Computed values

At the HSE06@PBE level, B2NP (Pmm2) (at 0.5 gigapascals) shows a computed lowest direct band-gap energy E_dir of 2.274 eV. According to PBEsol, In9NiCoK (P-6m2) (biaxial ε∥ = +1.2%, (10-10) plane) has an elastic strain energy of 1.579 meV atom⁻¹ and a mean in-plane stress (negative in compression) of 1.123 GPa. According to PBE, NiCuF4 (Cmmm) (uniaxially strained by -1.5% along [100]) (remark: doubtful) has a DOS near EF (about ±0.2 eV) of 0.576 states/eV per atom, a spin polarization P close to the Fermi level of 93.59 %, a highest spin magnetic moment among all atomic sites of 1.552 μ_B, an elastic strain energy of 1.442 meV atom⁻¹ and an applied uniaxial stress (σ > 0 for tension) of -2.388 GPa. According to PBE, SnZrHf2S8 (R3m) has an average volume per atom of 21.4 A^3/atom. At the rev-vdW-DF2 level, zinc dichloride (C2/m) shows an average volume per atom of 21.2 A^3/atom. Experimentally, ZnCl2 (P21/c) has a volume of 25.10 Å³/atom (diffraction). At the r2SCAN level, ordered In0.5Ga0.5As (P3m1) shows an average volume per atom of 25.6 A^3/atom. According to PBE, cubic HfO2 (Fm-3m) has an average volume per atom of 10.9 A^3/atom. As measured, it has a volume of 11.15 Å³/atom (diffraction). According to PBEsol, Mg2LaPd9 (R-3m) has a formation enthalpy of -0.48 eV/atom. At the HSE06@PBE level, LiC (Immm) shows a computed lowest direct band-gap energy E_dir of 4.651 eV. According to GFN1-xTB (tight binding), In3GaN4 (C2/m) (-0.8% biaxial strain in the (001) plane) has an average volume per atom of 13.2 A^3/atom. At the r2SCAN level, gamma-platinum dibismuthide (biaxial ε∥ = -1.5%, (0001) plane) shows a cell parameter a of 6.529 Å, a c of 6.477 Å, a density of 12.77 g/cm³, an average nearest-neighbor distance of 2.786 Å, a shortest Bi–neighbor distance in the first coordination shell of 2.748 Å and a maximum first-shell bond length around bismuth of 2.845 Å. Experimentally, unstrained PtBi2 (pyrite, Pa-3) has a density of 13.526 g/cm³ (298 K). Experimentally, unstrained PtBi2 (trigonal layered, P31m) has a = 6.571, c = 6.159 Å (single crystal). According to r2SCAN, ordered Sn0.2Si0.8C (P3m1) (+2.25% shear deformation between [1-100] and [11-20]) has an orientationally averaged effective hole mass (harmonic average) of 0.600 m0.